* ZrSeTe (space group R3m): rev-vdW-DF2 (remark: doubtful: the gap is so narrow that the bands may be crossed or inverted) theoretical min. direct gap 0.575 eV
* Zn4MgO5 (space group R3m): PBE+D3(BJ) (remark: doubtful: it includes the strain energy of another functional's geometry) ΔE_f -1.66 eV/atom
* W2Se3Te (space group Imm2), Imm2-ordered, unlike-pair fraction 29%: optB88-vdW total energy with respect to the Imm2 configuration with 36% unlike-atom pairs 0.156 meV atom⁻¹
* K2NiF4-type SnBa2O4, -2.4% isotropic strain within the (001) plane: PBE strain energy E_s 11.96 meV atom⁻¹, mean biaxial stress (tension positive) -4.821 GPa
* Ni2La2I (space group P-6m2), -1.5% isotropic strain within the (11-20) plane: SCAN electronic density of states near the Fermi level (within about 0.2 eV) 0.914 states/eV per atom
* InBP2 (space group P3m1), +2% uniaxial strain along [0001]: r²SCAN electronic density of states near the Fermi level (within about 0.2 eV) 0.077 states/eV per atom, strain energy E_s 5.659 meV atom⁻¹, uniaxial stress (tension positive) 4.818 GPa
* Sn4S5Se3 (space group Cm), [010] axis strained uniaxially by +1.5%: PBE+D3(BJ) theoretical min. direct gap 0.785 eV; vs experimental value: unstrained SnS1.25Se0.75 (alloy, P-3m1): optical gap = 1.71 eV (300 K, piezoreflectance)
* ZrCdO2Br2 (space group P4mm): PBE+rVV10L electron band mass 0.42 m0
* Ni6Pt3Fe2Mn (space group Pmm2), +2.4% isotropic strain within the (100) plane: PBEsol magnetic moment per atom 1.20 μB per atom
* CdAgN (space group P6_3/mmc): PBEsol lowest zone-center optical phonon frequency (negative if imaginary) -140.8 1/cm
* TiZrBa2O6 (space group P4mm), +1.5% isotropic strain within the (001) plane: PBEsol strain energy E_s 5.931 meV atom⁻¹, mean biaxial stress (tension positive) 4.765 GPa
* ScBN2 (space group Pna21): PBE ΔE_f -1.14 eV/atom
* NbTaAl2S8 (space group C2), -3% isotropic strain within the (001) plane: RPBE (remark: doubtful) hole conductivity effective mass (directional harmonic mean) 1.032 m0
* Ga4PBi2Sb (space group I-42m): PBEsol lattice constant a 6.031 Å, lattice parameter c 12.12 Å, ρ 6.403 g/cm3, mean nearest-neighbour distance 2.510 Å, minimum distance from P to its nearest neighbors 2.398 Å, first-shell P bond distance (max.) 2.398 Å
* SnMgSi2O7 (space group C2), +2.25% shear, axes [001] and [010]: HSE06@PBE theoretical min. direct gap 5.085 eV
* ZnO: PBEsol (remark: doubtful) static dielectric constant ε_0 10.6; vs experimental value: static permittivity = 9 (300 K, bulk material)
* Cu3Au (space group P-6m2): LAK theoretical bandgap 0.00 eV; vs experimental value: Cu3Au (Fm-3m): band gap = 0 eV (a metal, no gap)
* SrB6 (space group Pm-3m): PET-OMat-S (machine-learned potential) lowest zone-center optical phonon frequency (negative if imaginary) 169.9 1/cm
* HfTaVSi6 (space group P2): MACE-MPA-0 (machine-learned potential) lowest zone-center optical phonon frequency (negative if imaginary) 114.4 1/cm
* K2SbNbO6 (space group Fm-3m): HSE06@PBE theoretical bandgap 3.88 eV
* wurtzite LiCl, -0.8% isotropic strain within the (0001) plane: PBEsol ε_⊥ (normal to the (0001) plane) 0.903 %
* Cu3NbSe3S (space group R3m): GLLB-SC theoretical bandgap 2.34 eV
* ZrBa2GeO6 (space group Amm2): r2SCAN+rVV10 hole conductivity effective mass (directional harmonic mean) 1.519 m0, polycrystalline shear modulus in the Voigt-Reuss-Hill approximation 83.46 GPa, isotropic Young's modulus in the Voigt–Reuss–Hill (VRH) scheme 206.2 GPa, Poisson's ratio (Voigt–Reuss–Hill average) 0.235, longitudinal acoustic velocity (polycrystalline average) 6.100 km s⁻¹
* Al3GaN4 (space group P3m1), +3% shear strain between [1-100] and [0001]: PBE electron band mass 0.27 m0